formula  space group  case  functional  remark  result  experimental value
NaCl-type silver chloride  -  substitutional Li on the Ag site, sublattice concentration 1/16  HSE06@PBE  -  calculated largest energy gap near the Fermi level 2.396 eV; calculated highest occupied to lowest unoccupied eigenvalue gap 2.396 eV  undoped AgCl (NaCl-type, Fm-3m): band gap 3.25 eV (single crystal, indirect, optical absorption)
cadmium manganese selenide CdMnSe2  Cm  -  DFT (PBEsol)  -  calculated largest energy gap near the Fermi level 0.978 eV; calculated highest occupied to lowest unoccupied eigenvalue gap 0.978 eV  -
lithium tantalum niobium oxide Li2TaNbO6  R3  -  HSE06 hybrid DFT  -  calculated largest energy gap near the Fermi level 4.925 eV; calculated highest occupied to lowest unoccupied eigenvalue gap 4.925 eV  -
calcium hydride chloride (CaHCl)  P63/mmc  substitutional S on the Cl site, sublattice concentration 1/8  DFT-LDA  doubtful: the moment doesn't fit the electron count, so bands are partly filled on this k-mesh  calculated largest energy gap near the Fermi level 3.025 eV; calculated highest occupied to lowest unoccupied eigenvalue gap 0.000 eV  -
zinc-blende gallium arsenide  F-43m  substitutional C on the As site, sublattice concentration 1/16  DFT-LDA  -  calculated largest energy gap near the Fermi level 0.359 eV; calculated highest occupied to lowest unoccupied eigenvalue gap 0.000 eV  undoped GaAs (F-43m): band gap 1.42 eV (300 K, bulk)
cadmium zinc oxide CdZn5O6  P3m1  substitutional Ni on the Zn site (site 1 of 5), sublattice concentration 1/15  HSE06 hybrid DFT  doubtful: the moment doesn't fit the electron count, so bands are partly filled on this k-mesh  calculated largest energy gap near the Fermi level 1.609 eV; calculated highest occupied to lowest unoccupied eigenvalue gap 0.000 eV; total magnetic moment per cell 2.222 μB; highest spin magnetic moment among all atomic sites 1.733 μB  -
zinc cadmium telluride ZnCdTe2  P-4m2  substitutional Bi on the Cd site, x_Bi = 12.5%  HSEsol  -  calculated largest energy gap near the Fermi level 1.300 eV; calculated highest occupied to lowest unoccupied eigenvalue gap 0.000 eV; total magnetic moment per cell 0.998 μB; highest spin magnetic moment among all atomic sites 0.027 μB  -
niobium dioxide (NbO2)  I41/a  -  DFT (PBE)  -  calculated largest energy gap near the Fermi level 1.493 eV; calculated highest occupied to lowest unoccupied eigenvalue gap 0.244 eV  NbO2 (distorted rutile (low-temperature tetragonal), I41/a): band gap 0.57 eV (film, 20 nm, FTIR reflectance and transmittance)
SnPbSTe  R3m  Cl substituting for Te, 7.69% Cl  r2SCAN+rVV10  -  calculated largest energy gap near the Fermi level 0.421 eV; calculated highest occupied to lowest unoccupied eigenvalue gap 0.000 eV  -
columbite titanium dioxide  -  -  HSEsol  -  calculated largest energy gap near the Fermi level 4.084 eV; calculated highest occupied to lowest unoccupied eigenvalue gap 4.084 eV  TiO2 (Pbcn): band gap 3.18 eV (powder, nanostructure, valence-loss EELS and UV-VIS diffuse reflectance)
scandium indium nitride ScIn3N4  P4/mmm  neutral In antisite on the Sc site, 32-atom simulation cell, -3% equibiaxial strain parallel to (001)  HSE03  -  calculated largest energy gap near the Fermi level 1.176 eV; calculated highest occupied to lowest unoccupied eigenvalue gap 1.176 eV  -
Cd3HgS4  Amm2  Ag substituting for Hg, 1 in 4  DFT (PBEsol)  -  calculated largest energy gap near the Fermi level 0.527 eV; calculated highest occupied to lowest unoccupied eigenvalue gap 0.000 eV  -
AgCd2CCl  Pm  neutral Cl-site vacancy, 30-atom supercell  DFT (PBE)  -  calculated largest energy gap near the Fermi level 0.629 eV; calculated highest occupied to lowest unoccupied eigenvalue gap 0.000 eV  -
W3MoSe5Te3  P3m1  neutral Te-site vacancy (site 1 of 3), 36-atom supercell  HSE06@PBE  -  calculated largest energy gap near the Fermi level 0.889 eV; calculated highest occupied to lowest unoccupied eigenvalue gap 0.889 eV  -
α-BeI2  Ibam  -  HSE06 hybrid DFT  -  calculated largest energy gap near the Fermi level 4.762 eV; calculated highest occupied to lowest unoccupied eigenvalue gap 4.762 eV  -
InGa3Se2S2  P3m1  substitutional Pb on the Ga site (next to 1 In and 3 Se), sublattice concentration 1/12  HSEsol  doubtful  calculated largest energy gap near the Fermi level 0.563 eV; total magnetic moment per cell 0.496 μB; highest spin magnetic moment among all atomic sites 0.087 μB  -
zinc sulfide (ZnS)  I-4m2  neutral S-site vacancy, 32-atom simulation cell, -1.2% equibiaxial strain parallel to (001)  AM05  -  calculated largest energy gap near the Fermi level 2.046 eV; calculated highest occupied to lowest unoccupied eigenvalue gap 2.046 eV  undoped ZnS (phase not stated): band gap 3.54 eV (bulk)
CuAlAsI  I212121  -  DFT (PBE)  -  calculated largest energy gap near the Fermi level 0.679 eV; calculated highest occupied to lowest unoccupied eigenvalue gap 0.679 eV  -
Zn4TeSe3  P-43m  -  r2SCAN meta-GGA  -  calculated largest energy gap near the Fermi level 1.466 eV; calculated highest occupied to lowest unoccupied eigenvalue gap 1.466 eV  -
scandium gallium aluminum nitride ScGa3Al2N6  P3m1  substitutional Sn on the Al site (site 2 of 2), x_Sn = 25%  HSE03  -  calculated largest energy gap near the Fermi level 1.077 eV; calculated highest occupied to lowest unoccupied eigenvalue gap 0.000 eV  -
InBAlAs3  Imm2  neutral Al-on-In antisite, 30-atom cell  HSE06@PBE  -  calculated largest energy gap near the Fermi level 1.018 eV; calculated highest occupied to lowest unoccupied eigenvalue gap 1.018 eV  -
GeSi9  R3m  substitutional Ga on the Ge site, sublattice concentration 1/4  HSE06 hybrid DFT  doubtful  calculated largest energy gap near the Fermi level 0.744 eV; total magnetic moment per cell 0.000 μB; highest spin magnetic moment among all atomic sites 0.000 μB  -
BN  Fmm2  neutral H interstitial, under +0.75% of biaxial strain in the (010) plane, 24-atom cell  B3LYP  doubtful: the moment doesn't fit the electron count, so bands are partly filled on this k-mesh  calculated largest energy gap near the Fermi level 4.030 eV; calculated highest occupied to lowest unoccupied eigenvalue gap 0.000 eV; total magnetic moment per cell 0.750 μB; highest spin magnetic moment among all atomic sites 0.033 μB  undoped BN (hexagonal, P63/mmc): band gap 6.4 eV (approximate)
SnSeS  Imma  -  LAK  -  calculated largest energy gap near the Fermi level 1.017 eV; calculated highest occupied to lowest unoccupied eigenvalue gap 1.017 eV  SnSeS (alloy, P-3m1): band gap 1.59 eV (nanostructure, diffuse reflectance)